compound & symmetry & case & expt. & method & computed direct band gap [eV] \\
\hline
cubic LaAlO3 & #221 & (001) in-plane biaxial strain of -1.5% & unstrained LaAlO3 (rhombohedral perovskite, R-3c): band gap = 5.5 eV (single crystal, 300 K, VUV optical absorption) & HSE06@PBE & 5.131 \\
Sc4InB2N7 & #8 & - & - & GGA-PBEsol & 0.840 \\
layered hexagonal ScN & - & P63/mmc symmetry prior to optimization & ScN (rock-salt, Fm-3m): smallest direct gap = 2.1 eV & GW (G0W0@PBE) & 2.285 \\
CdMgGa4O8 (cadmium magnesium gallium oxide) & #216 & (001) in-plane biaxial strain of +2% & - & HSE06@PBE & 3.686 \\